Computed values

| crystal | space group | case | method | remark | V/N [Å³ per atom] | measured |
|---|---|---|---|---|---|---|
| LiAu3 | Pm-3m | - | WC | - | 16.0 | volume 15.68 Å³/atom (diffraction) |
| SiO2 | C2221 | - | DFT-LDA | - | 12.9 | volume 15.08 Å³/atom (diffraction) |
| Hg$_{2}$SSe | #156 | ε$_{biax}$ = +3% in the (0001) plane | DFT (PBEsol) | - | 28.2 | - |
| In$_{3}$BiO$_{6}$ | #146 | ε$_{biax}$ = +2% in the (11-20) plane | MACE-MPA-0 (machine-learned potential) | - | 14.4 | - |
| Cd$_{5}$S$_{3}$Se$_{2}$ | #119 | - | DFT (PBEsol) | - | 26.0 | - |
| Ni2NCl | P42 | - | DFT (PBE) | - | 14.5 | - |
| VTi$_{2}$WO$_{8}$ | #47 | uniaxial strain ∥ [100]: -1% | PW91 | - | 10.8 | - |
| RhGe (rhodium monogermanide) | #221 | - | PW91 | - | 14.7 | RhGe (Pnma): volume 15.01 Å³/atom (diffraction) |
| WZ indium monoarsenide | - | - | SevenNet-0 (machine-learned potential) | - | 29.6 | InAs (F-43m): volume 27.79 Å³/atom (diffraction) |
| AlGa$_{3}$N$_{4}$ | #156 | ε$_{biax}$ = -2.4% in the (10-10) plane | PET-OMat-S (machine-learned potential) | - | 11.1 | - |
| hexagonal pentatantalum trisilicide | - | - | DFT (PBEsol) | - | 15.7 | Ta5Si3 (I4/mcm): volume 15.44 Å³/atom (diffraction) |
| NbKH$_{3}$ | #221 | ε$_{biax}$ = -1% in the (111) plane | DFT (PBEsol) | - | 11.9 | - |
| SnHfS$_{4}$ | #156 | ε$_{biax}$ = -2% in the (0001) plane | PET-OMat-S+D3(BJ) (machine-learned potential) | - | 21.6 | - |
| rock-salt lanthanum monoantimonide | - | ε$_{biax}$ = -1% in the (001) plane | vdW-DF2 | - | 37.5 | unstrained LaSb (Fm-3m): volume 33.93 Å³/atom (diffraction) |
| cubic CsO$_{4}$Cl | - | - | rev-vdW-DF2 | - | 20.6 | volume 21.01 Å³/atom (diffraction) |
| InGaO3 | Cm | - | SevenNet-0 (machine-learned potential) | - | 12.7 | InGaO3 (P63/mmc): volume 11.42 Å³/atom (diffraction) |
| half-Heusler SnAuMg | - | - | DFT (PBEsol) | - | 22.0 | volume 21.95 Å³/atom (diffraction) |
| YSc2N3 | Immm | +0.5% uniaxial strain along [100] | DFT (PBEsol) | - | 12.3 | - |
| InAlO3 | Pm-3m | - | DFT (PBE) | - | 10.3 | - |
| HfC$_{2}$ | #191 | - | DFT (PBE) | - | 9.6 | - |
| ZnCdSSe | #156 | ε$_{biax}$ = +1% in the (0001) plane | DFT (PBEsol) | - | 24.4 | - |
| MgBaTe$_{4}$ | #14 | - | PET-OMAD-S (machine-learned potential) | - | 34.1 | - |
| Fe$_{3}$Si (triiron silicide) | #225 | pressure: 5 GPa | r2SCAN meta-GGA | doubtful | 11.0 | Fe3Si (Fm-3m) at ambient pressure: volume 11.24 Å³/atom (diffraction) |
| PbAuO$_{2}$ | #194 | - | PET-MAD-S 1.6 (machine-learned potential) | - | 18.1 | - |
| 4H-carborundum | #186 | ε$_{biax}$ = +4.5% in the (0001) plane | AM05 | - | 11.1 | unstrained SiC (R3m): volume 10.33 Å³/atom (diffraction) |
| hcp Y | P63/mmc | - | r2SCAN meta-GGA | - | 33.5 | volume 33.79 Å³/atom (diffraction) |
| CrN (chromium(III) nitride) | #194 | - | DFT (PBE) | doubtful | 8.1 | CrN (Fm-3m): volume 8.92 Å³/atom (diffraction) |
| TiHfLaLiO$_{6}$ | #216 | - | SevenNet-l3i5 (machine-learned potential) | - | 12.7 | - |
| Sn4S5Se3 | P3m1 | +0.8% biaxial strain in the (0001) plane | MACE-MPA-0+D3(BJ) (machine-learned potential) | - | 23.8 | - |
| GeSb$_{2}$Se$_{2}$Te$_{2}$ | #119 | - | DFT (PBE) | - | 30.1 | - |
| Co$_{9}$WTaTi | #156 | uniaxial strain ∥ [0001]: -2.4% | r2SCAN meta-GGA | - | 11.2 | - |
| Cu$_{2}$NiPt | #12 | ε$_{biax}$ = -1.5% in the (010) plane | EAM (force field) | - | 11.5 | - |